Formula, Symmetry, System, measured, Method, Result
tetragonal Ga3As2N5, #119, -, -, PET-OMat-S (machine-learned potential), enthalpy of formation 0.2 eV atom⁻¹
tetragonal PtCu, #99, uniaxial [100] strain of -3%, -, PET-OMAD-S (machine-learned potential), "energy difference ΔE with respect to the unstrained lattice 9.198 meV atom⁻¹; σ (uniaxial, tension positive) -7.986 GPa"
orthorhombic Fe2PtNi, #25, ε_biax = -1% in the (010) plane, -, EAM (force field), volume 12 Å^3/atom
tetragonal RuNi6Al, #123, uniaxial [110] strain of +1.6%, -, SevenNet-0 (machine-learned potential), volume 11 Å^3/atom
NaLiSb2Se4, Pmm2, -, -, DFT (PBE), volume 25 Å^3/atom
hexagonal diamond silicon, #194, "-2.25% (0001) biaxial strain, out-of-plane dimension fixed", "unstrained Si (4-layer polytype, P63/mmc): band gap 1.2 eV (optical transmission)", SCC-DFTB (tight binding), theoretical energy gap 1.6 eV
monoclinic CoNiGeSi, #4, ε_biax = +2% in the (001) plane, -, r2SCAN meta-GGA, average DOS within approximately ±0.2 eV of the Fermi level 0.477 states/eV per atom
Ta2VC3, Immm, -, -, DFT (PBEsol), volume 10 Å^3/atom